DFT (r2SCAN) run on Cd3 Mg3 O8 Zn2 [Pmm2, #25], under biaxial strain of -3% in the (001) plane finished: lattice parameter a = 3.011 Å, unit-cell parameter b = 8.614 Å, c lattice constant = 6.515 Å, density = 6.574 g cm⁻³, mean nearest-neighbor separation = 2.093 Å, shortest Mg–neighbor distance in the first coordination shell = 2.057 Å
DFT (LDA) run on SnSi2C3 [P3m1] (remark: doubtful: it includes the strain energy of another functional's geometry) finished: formation energy = 0.65 eV atom⁻¹
PBE+U run on filled skutterudite GdRu4P12 finished: mean atomic volume = 15.5 A^3/atom
PBE+U run on O12 Pb1 V7 [C2/m, #12] finished: maximum local spin moment = 1.920 μ_B
DFT (PBE) run on As2 Hf1 S6 Tl2 [P-3, #147] finished: C13 = 14.08 GPa, C33 = 27.27 GPa, C44 = 9.26 GPa, Hill-averaged Poisson ratio = 0.285, longitudinal acoustic velocity (polycrystalline average) = 2.932 km s⁻¹, polycrystalline shear wave velocity = 1.608 km s⁻¹
GLLB-SC run on WS2, sheet, +3% biaxial strain in its plane finished: calculated minimum direct band gap = 2.063 eV
GW (G0W0@PBE) run on Al2 Ga1 In1 O6 [R3, #146] finished: calculated minimum direct band gap = 5.024 eV
SevenNet-0 (machine-learned potential) run on Br3 Cl3 Cs2 Pb2 [R-3m, #166], under biaxial strain of +1% in the (0001) plane finished: strain energy = 0.561 meV/atom, mean in-plane stress (negative in compression) = 0.219 GPa
SevenNet-0 (machine-learned potential) run on As2 Mg4 O9 [P-3, #147], external pressure of 8 GPa finished: mean atomic volume = 9.7 A^3/atom
DFT (LDA) run on InB2AsSb2 [I-4m2] finished: density = 5.981 g cm⁻³, mean nearest-neighbor separation = 2.324 Å, lattice parameter a = 3.337 Å, c lattice constant = 22.69 Å, mean distance between the boron site and the 4 closest atoms = 2.142 Å
DFT (PBEsol) run on Mn1 Ni1 [R-3m, #166], in the MoNi lattice finished: magnetization M = 2.00 μ_B/atom
DFT (PBE) run on Cu1 In1 O1 [Aem2, #39], under uniaxial strain of -3% in the [100] direction finished: largest In–ligand distance in the first coordination shell = 2.566 Å, mean ε_trans = 1.490 %
DFT (PBEsol) run on Ga2AlN3 [Cm], +3% uniaxial strain along [100] finished: mean atomic volume = 11.2 A^3/atom
optB88-vdW run on Bi1 Pb1 [P4/mmm, #123], in the NaBi lattice finished: calculated E_gap = 0.00 eV
PET-OMat-S+D3(BJ) (machine-learned potential) run on zinc tin nitride [R3m, #160] finished: mean atomic volume = 13.7 A^3/atom
DFT (LDA) run on Cl1 H1 Na2 [R-3m, #166] (remark: without LO-TO splitting) finished: highest-frequency Γ mode without LO–TO splitting = 680 1/cm
DFT (PBEsol) run on Cr3 N6 Nb2 W1 [Cmmm, #65] finished: magnetization M = 0.55 μ_B/atom
vdW-DF-cx run on Cr1 Mo1 N2 [Pmm2, #25], under biaxial strain of -0.5% in the (001) plane finished: calculated E_gap = 0.00 eV
PET-OMat-S (machine-learned potential) run on Ga2 Hf1 Mn1 [Cmmm, #65] finished: mean atomic volume = 16.4 A^3/atom
PBE+D3(BJ) run on Au1 N1 P1 Tl1 [R3m, #160], external pressure of 3 GPa finished: density of states at the Fermi level = 0.578 states/eV per atom, mean Fermi speed = 5.581 10⁵ m/s
rev-vdW-DF2 run on γ-gallium selenide, under biaxial strain of -1.2% in the (0001) plane (remark: without LO-TO splitting) finished: highest-frequency Γ mode without LO–TO splitting = 301 1/cm [measured: unstrained GaSe (γ, R3m): highest zone-centre phonon = 307.4 cm⁻¹ (single crystal, 298 K, A1 mode, Raman scattering)]
DFT (PBE) run on Ge2 O8 Si1 Sn1 [Pmmm, #47], under uniaxial strain of +2% in the [010] direction finished: mean atomic volume = 10.2 A^3/atom
DFT (LDA) run on Bi1 La1 Te3 [Cmcm, #63] finished: formation energy = -0.71 eV atom⁻¹
RPBE run on Ag1 Co1 Ge2 La1 [I-4m2, #119] finished: magnetization M = 0.27 μ_B/atom
r2SCAN+D3(BJ)-ATM run on O8 Si3 Zr1 [P2/m, #10] finished: B_0 = 284 GPa
PW91 run on Co3 Fe2 Pd3 [R-3m, #166], in the Fe2Co3Ni3 lattice finished: near-Fermi-level density of states (DOS, window half-width ≈ 0.2 eV) = 0.895 states/eV per atom, spin polarization near E_F = -63.82 %, maximum local spin moment = 2.778 μ_B
PBE+D3(BJ) run on B5 Ga1 N4 P2 [Amm2, #38], external pressure of 3 GPa finished: lattice parameter a = 6.147 Å, unit-cell parameter b = 2.807 Å, c lattice constant = 15.07 Å, density = 3.088 g cm⁻³, mean nearest-neighbor separation = 1.566 Å, shortest P–neighbor distance in the first coordination shell = 1.720 Å
PET-MAD-S 1.6+D3(BJ) (machine-learned potential) run on Al2 N5 Sc2 Y1 [R3m, #160], under biaxial strain of -2% in the (0001) plane finished: mean atomic volume = 10.2 A^3/atom
PET-MAD-S 1.6 (machine-learned potential) run on Pt1 Sn4 [Ccce, #68], under biaxial strain of -2.4% in the (001) plane finished: strain energy = 10.14 meV/atom, mean in-plane stress (negative in compression) = -2.978 GPa
TPSS run on O6 Pb1 Sr1 Ta2 [P4/mmm, #123] (remark: doubtful) finished: near-Fermi-level density of states (DOS, window half-width ≈ 0.2 eV) = 0.369 states/eV per atom
optB88-vdW run on boron nitride [Fmm2, #42], under biaxial strain of -3.6% in the (010) plane finished: mean atomic volume = 8.2 A^3/atom [measured: unstrained BN (F-43m): volume = 5.91 Å³/atom (diffraction)]
DFT (PBEsol) run on Cs2CuCoF6 [Fm-3m] finished: mean nearest-neighbor separation = 2.219 Å, lattice parameter a = 8.371 Å, mean distance between the copper site and the 6 closest atoms = 2.171 Å